First-principles data

Calculations on GdYSeS in No. 160 with DFT (r2SCAN) yield a largest atomic magnetic moment of 7.02 μ_B, a net magnetization of 0.00 T, an absolute DOS spin polarization at E_F of 0.0 % and an energetic preference for ferromagnetism over the lowest-lying alternative ordering of -16 meV per magnetic atom.

With r²SCAN+U, we obtain for Cr3O2F4 in No. 14 a largest atomic magnetic moment of 3.06 μ_B, a net magnetization of 0.00 T and an energetic preference for ferromagnetism over the lowest-lying alternative ordering of -1.2 meV per magnetic atom.

With DFT (r2SCAN), we obtain for CoMnS2 in No. 166 a largest atomic magnetic moment of 4.22 μ_B and a net magnetization of 0.00 T.

With DFT (r2SCAN), we obtain for Mn2CuGa in P4/mmm (remark: the magnetic order is undecided) a largest atomic magnetic moment of 3.72 μ_B and an absolute DOS spin polarization at E_F of 0.0 %.

Calculations on SrLaCr2O6 in No. 1 with r²SCAN+U yield a largest atomic magnetic moment of 2.26 μ_B and a net magnetization of 0.00 T.

With DFT (r2SCAN), we obtain for YMn4Fe8 in No. 42 a largest atomic magnetic moment of 3.61 μ_B, a net magnetization of 1.25 T, an absolute DOS spin polarization at E_F of 31 % and an energetic preference for ferromagnetism over the lowest-lying alternative ordering of -84 meV per magnetic atom.

With DFT (r2SCAN), we obtain for KMoF4 in No. 5 a largest atomic magnetic moment of 1.18 μ_B, a net magnetization of 0.00 T and an energetic preference for ferromagnetism over the lowest-lying alternative ordering of -179 meV per magnetic atom.

Calculations on Na3Fe2O6 in No. 5 with DFT (r2SCAN) (remark: the magnetic order is undecided) yield a largest atomic magnetic moment of 3.03 μ_B, a net magnetization of 0.09 T and an energetic preference for ferromagnetism over the lowest-lying alternative ordering of -81 meV per magnetic atom.

As measured, BaCoFe6O11 (R-3m) has a saturation magnetisation of 0.235 T (293 K). With r²SCAN+U, we obtain for Co2Y hexaferrite (BaCoFe6O11) a largest atomic magnetic moment of 3.93 μ_B, a net magnetization of 0.37 T and an energetic preference for ferromagnetism over the lowest-lying alternative ordering of -191 meV per magnetic atom.

Experiment gives Sr2CoO3Cl (P4/nmm) an ordered moment of 2.82 μB (for Co, at 3 K, by neutron diffraction, on a powder). Calculations on Sr2CoO3Cl in Pmmn with DFT (r2SCAN) yield a largest atomic magnetic moment of 2.69 μ_B and a net magnetization of 0.00 T.

With DFT-PBE, we obtain for LiFeCl3 in No. 194 a largest atomic magnetic moment of 3.26 μ_B, a net magnetization of 0.00 T and an energetic preference for ferromagnetism over the lowest-lying alternative ordering of -7 meV per magnetic atom.

Calculations on Ni2Mn3V3O12 in No. 146 with r²SCAN+rVV10 yield a largest atomic magnetic moment of 3.58 μ_B, a net magnetization of 0.72 T, an absolute DOS spin polarization at E_F of 100 % and an energetic preference for ferromagnetism over the lowest-lying alternative ordering of -44 meV per magnetic atom.